First-principles data

Compound; Space group; Case; Functional; Result; lab value
NiO2; -; sheet, two layers, parallel, O over a deeper O; TASK; calculated E_gap 1.57 eV; -
Zr2SnPt; C2/m; 4 + 4 superlattice; PBEsol; atomic volume 20.7 A^3/atom; -
tetragonal YbPdPtPb; #123; superlattice, 1/1 stacking; PBEsol; K0 100 GPa; -
monoclinic KNaIn2As2; #11; superlattice, 2/2 stacking; PBEsol; electron effective mass 0.11 mₑ; -
monoclinic RbGdSeS; #10; -; HSE06; calculated E_gap 2.56 eV; -
SrMgNiPdSi2; P2/m; 1 + 1 superlattice; PBEsol; ΔEf -0.61 eV/atom; -
rutile titanium(IV) oxide; -; -; PBEsol; atomic volume 10.4 A^3/atom; volume = 10.41 Å³/atom (diffraction)
orthorhombic Ga4Se4TeS; #25; superlattice, 2/2 stacking; PBEsol; "hole effective mass (harmonic mean over directions) 0.458 mₑ; modulus of rigidity (Hill average) 15.22 GPa; Hill-averaged Young's modulus 38.04 GPa; median optical transition energy E_med 4.875 eV; Hill-averaged Poisson ratio 0.250; aggregate compressional wave velocity VP 3.183 km/s"; -